DFT results

With DFT (r2SCAN), we obtain for Sc2SbAsO6 (R3m, #160) ((10-10) biaxial strain, ε∥ = +1.6%, ε⊥ = 0) a theoretical smallest direct gap of 4.411 eV.
Calculations on InAl2N3 (P3m1, #156) with BLYP yield a theoretical smallest direct gap of 1.181 eV.
With hybrid DFT (HSE06), we obtain for Rb2SiF2Cl4 (C2/m, #12) a theoretical smallest direct gap of 5.962 eV.
In experiments on unstrained TiS3 (P21/m), the optical gap is 1.0 eV (rounded literature value). With HSEsol, we obtain for titanium trisulfide (TiS3) (Cmcm, #63) (-0.75% (010) biaxial strain) a theoretical smallest direct gap of 0.908 eV.